DFT results

Within r2SCAN+rVV10, Sr₇MgBi₄I₄ (space group Pc) is found to have a V/N of 39.3 Å³ per atom.
Ir3Sb2Te9 (space group Cmcm) was studied in DFT (r2SCAN), where its V/N equals 28.8 Å³ per atom.
Li₈MgNi (space group P4mm) was studied in DFT (r2SCAN), where its V/N equals 19.2 Å³ per atom.
Within DFT (PBEsol), Tl2Sr2TiNb2O10 (space group I4/mmm) is found to have a V/N of 13.9 Å³ per atom.
Within r2SCAN+rVV10, Zn4Re2Te3O20 (space group P-3) is found to have a V/N of 12.4 Å³ per atom.
Ti3Au2B4 (space group P-3m1) was studied in DFT (r2SCAN), where its V/N equals 11.5 Å³ per atom.
CuMgBeAlS4 (space group Pc) was studied in HSEsol, where its V/N equals 18.0 Å³ per atom.
Within DFT (r2SCAN), AgZn₆AlTe₂S₆ (space group Cm) is found to have a V/N of 22.2 Å³ per atom.
Within DFT (r2SCAN), Nb₉O (space group P3̄m1) is found to have a V/N of 16.9 Å³ per atom.
Within r2SCAN+rVV10, Mg(BF₄)F (space group C2/c) is found to have a V/N of 11.2 Å³ per atom.
Within DFT (r2SCAN), CaHf₂N₃ (space group Immm) is found to have a V/N of 14.0 Å³ per atom.
Y₁₆MnGa₁₅O₄₈ (space group P1̄) was studied in r2SCANh, where its V/N equals 10.9 Å³ per atom.
Within DFT (r2SCAN), HfZrAs₂ (space group P6̄m2) is found to have a V/N of 20.1 Å³ per atom.
TlNdSe2 (space group R-3m) was studied in r2SCANh, where its V/N equals 31.0 Å³ per atom.
K7Ga9S16 (space group P1) was studied in r2SCAN+rVV10, where its V/N equals 24.3 Å³ per atom.
Within DFT (r2SCAN), CsCdAs (space group P6₃/mmc) is found to have a V/N of 35.2 Å³ per atom.
NaSnP (space group R3m) was studied in r2SCAN+rVV10, where its V/N equals 25.5 Å³ per atom.
C54 TiGe2 (space group Fddd) was studied in r2SCAN+rVV10, where its V/N equals 15.7 Å³ per atom. In the lab, it shows a volume of 15.97 Å³/atom (diffraction).
Within r2SCAN+U, yttrium orthochromite (YCrO₃) (space group Pnma) is found to have a V/N of 10.9 Å³ per atom.
Ni(BF₄)F₂ (space group C2/m) was studied in r2SCAN+rVV10, where its V/N equals 11.0 Å³ per atom.
LiZn₅Ti₁₂O₃₀ (space group Cm) was studied in DFT (r2SCAN), where its V/N equals 11.4 Å³ per atom.
Within DFT (r2SCAN), Cs₂Mg₂CoSb₃O₁₂ (space group P1̄) is found to have a V/N of 15.4 Å³ per atom.
Within DFT (r2SCAN), V₁₂Al₃C₈ (space group P6₃/mcm) is found to have a V/N of 10.8 Å³ per atom.
Within DFT (r2SCAN), NaTi₇N₈ (space group Fm3̄m) is found to have a V/N of 9.6 Å³ per atom.